DFT results

Q: What does PET-OMat-S+D3(BJ) (machine-learned potential) give for PtCdF6 [R-3]?
A: The mean atomic volume is 14 Å³/atom.
Experiment gives PtCdF6 (R-3) a volume of 13.82 Å³/atom (diffraction).

Task: estimate the DFT (PBEsol) result for NbSi4C5 [P3m1].
Answer: ΔEf -0.1 eV atom⁻¹

Q: What does SevenNet-0 (machine-learned potential) give for Ga4 Hf1 Sc3 Ta4 [I4mm] (-1.5% [100] uniaxial strain)?
A: The energy relative to the unstrained structure is -0.502 meV per atom and the σ_uniaxial (tensile > 0) is 0.456 GPa.

Q: What does DFT-LDA give for Sc3AlN4 [Cmmm] (-1.5% biaxial strain in the (001) plane) (remark: doubtful: the gap is so narrow that the bands may be crossed or inverted)?
A: The calculated direct band gap is 0.028 eV.

Task: estimate the DFT (PBEsol) result for Ge1 Mg1 Se2 [P3̄m1] (remark: without LO-TO splitting).
Answer: top zone-centre optical mode 270 cm⁻¹

Q: What does rev-vdW-DF2 give for As2 O8 Sr3 [R3̄m]?
A: The ΔEf is -2.5 eV atom⁻¹.
As measured, As2 O8 Sr3 (R-3m) has a formation enthalpy of -800.7 kcal/mol (single crystal, 298 K).

Q: What does DFT (PBEsol) give for Au1 C2 Cu1 V4 [P6̄m2] (remark: without LO-TO splitting)?
A: The top zone-centre optical mode is 737 cm⁻¹.

Q: What does MACE-MPA-0 (machine-learned potential) give for Br5 In1 K2 [C2] (remark: without LO-TO splitting)?
A: The top zone-centre optical mode is 207 cm⁻¹.

Task: estimate the HSEsol result for Nb5 Ni1 [P4/mmm].
Answer: K0 196 GPa

Task: estimate the HSE06 hybrid DFT result for Si3Ge4 [R-3m].
Answer: calculated direct band gap 1.440 eV

Q: What does r2SCAN+D3(BJ) give for 1T-zirconium ditelluride (+4.5% [11̄00] uniaxial strain) (remark: without LO-TO splitting)?
A: The top zone-centre optical mode is 209 cm⁻¹.

Q: What does HSE06 hybrid DFT give for C1 La4 S2 Se1 [P2/m]?
A: The density of states N(E) averaged over approximately EF ± 0.2 eV is 0.271 states/eV per atom.